First-principles data

Be4BPS4 in Pmn21, #31 was studied in HSE06, where its calculated least direct gap equals 2.97 eV. Within HSE06, RbDyS2 in R-3m (remark: 4f levels left out) is found to have a calculated least direct gap of 3.92 eV and a calculated band gap with spin-orbit coupling of 3.13 eV. Mg3RuI8 in P63mc, #186 was studied in HSE06+D3, where its calculated least direct gap equals 2.92 eV, its density equals 5.36 g/cm³ and its energy above competing phases equals -6 meV/atom. Within HSE06, Ba9PbBi16O34 in P1, #1 is found to have a calculated least direct gap of 2.66 eV. Within HSE06, ordered NaIn0.4Ga0.6O2 in P-1, #2 is found to have a calculated least direct gap of 4.38 eV and a calculated band gap with spin-orbit coupling of 4.29 eV. Within HSE06, CsTlGa2S4 in C2/c, #15 is found to have a calculated least direct gap of 3.33 eV and a calculated band gap with spin-orbit coupling of 3.15 eV. Within HSE06, CaZn2As2 in P-3m1, #164 is found to have a calculated least direct gap of 1.32 eV and a calculated band gap with spin-orbit coupling of 1.19 eV. Within HSE06, Cu3Ta7O19 in P63/m, #176 is found to have a calculated least direct gap of 2.63 eV and a calculated band gap with spin-orbit coupling of 2.43 eV. Within HSE06, CuInW2O8 in C2/c is found to have a calculated least direct gap of 2.17 eV, a calculated band gap with spin-orbit coupling of 2.10 eV, a density of 7.88 g/cm³ and an energy above competing phases of 34 meV/atom. Within HSE06, Ba4IrO7 in C2 is found to have a calculated least direct gap of 2.01 eV. Within HSE06, hexagonal La2O3 in P-3m1 is found to have a calculated least direct gap of 5.42 eV. In experiments on La2O3 (C-form, Ia-3), the optical gap is 5.6 eV (film, onset of strong absorption, UV absorption edge). α-TeO2 was studied in HSE06, where its calculated least direct gap equals 4.26 eV. In the lab, TeO2 (P41212) shows a smallest direct gap of 3.79 eV (alpha-TeO2 (paratellurite), powder, diffuse reflectance spectroscopy). Y3NbO7 in C2221 was studied in HSE06, where its calculated least direct gap equals 4.67 eV. Within HSE06, SrLaAlO4 in P42/nmc, #137 is found to have a calculated least direct gap of 4.72 eV. Within HSE06, SrTh2(CN2)2N2 in R-3m, #166 is found to have a calculated least direct gap of 3.16 eV and a calculated band gap with spin-orbit coupling of 2.88 eV. CdZnO2 in P3m1 was studied in B3LYP, where its calculated least direct gap equals 1.79 eV, its density equals 6.02 g/cm³ and its energy above competing phases equals 55 meV/atom. Within HSEsol, KBaScMoO6 in F-43m is found to have a calculated least direct gap of 3.11 eV, a density of 5.36 g/cm³ and an energy above competing phases of 36 meV/atom. Within r2SCAN+rVV10, MoN2 in P63/mmc, #194 is found to have a calculated least direct gap of 1.32 eV. Within HSE06, AlGeAsO6 in P42nm, #102 is found to have a calculated least direct gap of 3.93 eV and a calculated band gap with spin-orbit coupling of 3.93 eV. Within HSE06, ordered GaAs0.5P0.5 in Pmc21, #26 is found to have a calculated least direct gap of 1.77 eV and a calculated band gap with spin-orbit coupling of 1.71 eV. As measured, GaAs0.5P0.5 (alloy, F-43m) has a band gap of 2.0 eV (300 K). As measured, GaAs0.5P0.5 (alloy, F-43m) has a smallest direct gap of 2.04 eV (polycrystal, 1e+17 carriers per cm³, 300 K, electroreflectance). Within HSEsol, ordered In0.5Al0.5N in Pna21, #33 is found to have a calculated least direct gap of 2.87 eV, a calculated band gap with spin-orbit coupling of 2.86 eV, a density of 5.67 g/cm³ and an energy above competing phases of 11 meV/atom. As measured, In0.5Al0.5N (alloy, wurtzite, P63mc) has an optical gap of 2.56 eV (film, sputtered on sapphire, degenerate n-type 10^20-10^21 cm-3, Burstein-Moss shifted). YAl3S6 in P4/ncc, #130 was studied in HSE06, where its calculated least direct gap equals 4.12 eV. Within HSE06, Li2ZnF4 in R-3 is found to have a calculated least direct gap of 7.70 eV. Within r2SCAN+rVV10, CdGa2SiAs4 in I-42m, #121 is found to have a calculated least direct gap of 0.86 eV.